Simulation summary

In the lab, Si0.8C0.2 (alloy, amorphous) shows a band gap of 2.0 eV (film, plasma-deposited from SiH4 and C2H4).
Q: What does PBEsol give for Si4C (Cm) (+0.5% biaxial strain in the (0001) plane)?
A: The calculated energy band gap is 0.00 eV.

Experimentally, NaSb (monoclinic, P21/c) has a band gap of 0.8 eV (approximate).
Q: What does LDA give for NaSb (#194) (initially wurtzite)?
A: The calculated energy band gap is 0.00 eV.

Q: What does PBE give for Tl3ClBr2 (#187)?
A: The calculated energy band gap is 2.13 eV.

Q: What does LAK give for Ti2Zr3HfN6 (#164)?
A: The calculated energy band gap is 0.00 eV.

Q: What does PBE give for AgLaO2 (#166)?
A: The calculated energy band gap is 2.97 eV.

As measured, unstrained In6Se7 (P21/m) has a band gap of 0.73 eV (300 K, microtransmittance).
Q: What does r2SCAN give for In6Se7 (#11) (uniaxial strain ∥ [100]: -2%) (remark: doubtful: the gap is so narrow that the bands may be crossed or inverted)?
A: The calculated energy band gap is 0.13 eV.

Task: estimate the PBEsol result for SnSi4Ge11 (Pm) (-1% biaxial strain in the (010) plane).
Answer: calculated energy band gap 0.00 eV

Experiment gives unstrained BN (hexagonal, P63/mmc) a band gap of 5.8 eV (direct).
Q: What does GW (G0W0@PBE) give for h-BN (P63/mmc) (-0.75% biaxial strain in the (0001) plane)?
A: The calculated energy band gap is 4.96 eV.

Task: estimate the LDA result for CrBr2 (#2) (ε_biax = +1% in the (001) plane).
Answer: calculated energy band gap 0.19 eV

Experimentally, unstrained PbSe0.5Te0.5 (alloy, Fm-3m) has a band gap of 0.3 eV (300 K, optical gap).
Task: estimate the HSE06@PBE result for Pb2SeTe (P4mm) (-1% uniaxial strain along [001]).
Answer: calculated energy band gap 0.58 eV

Task: estimate the HSE03 result for BaSr2Sn3O6 (C2) (-3.6% biaxial strain in the (001) plane).
Answer: calculated energy band gap 0.58 eV

Q: What does HSE06@PBE give for GeBr4 (P21/c) (at 1 GPa)?
A: The calculated energy band gap is 4.11 eV.

Task: estimate the HSE06@PBE result for NbTaO5 (#6) (at 6 gigapascals).
Answer: calculated energy band gap 3.90 eV

Q: What does HSE06@PBE give for BaCdF2Cl2 (R-3m)?
A: The calculated energy band gap is 5.30 eV.

Experiment gives CdTe (F-43m) a band gap of 1.44 eV (β, 300 K).
Q: What does PBE0 give for zinc-blende CdTe (F-43m)?
A: The calculated energy band gap is 1.94 eV.

Q: What does HSE06 give for SnMgSiO5 (#38) (uniaxial strain ∥ [001]: +1.6%)?
A: The calculated energy band gap is 4.00 eV.

Q: What does HSE06 give for Cd3ZnSe4 (P3m1) (+4.5% uniaxial strain along [11-20], other dimensions held)?
A: The calculated energy band gap is 1.57 eV.

Task: estimate the PBE result for Ti2ZrHfO8 (#12) (uniaxial strain ∥ [001]: -0.75%).
Answer: calculated energy band gap 2.13 eV

Task: estimate the LAK result for Si4C3Ge (Amm2) (+2.4% uniaxial strain along [010]).
Answer: calculated energy band gap 0.00 eV

In experiments on unstrained GaN (sphalerite, F-43m), the band gap is 3.27 eV.
Task: estimate the PBE result for zinc-blende GaN (+2.4% (110) biaxial strain, out-of-plane dimension fixed).
Answer: calculated energy band gap 1.05 eV

Task: estimate the r2SCAN result for NbLi2AsO6 (#146).
Answer: calculated energy band gap 3.48 eV

In the lab, MgCl2 (R-3m) shows a band gap of 9.2 eV.
Q: What does PBEsol give for MgCl2 (Pnnm)?
A: The calculated energy band gap is 4.78 eV.

Task: estimate the PBEsol result for Al3Ga3NAs5 (#6).
Answer: calculated energy band gap 0.00 eV

Task: estimate the WC result for Sn2SSe (P3m1) (on the lattice of Pb2SSe).
Answer: calculated energy band gap 0.00 eV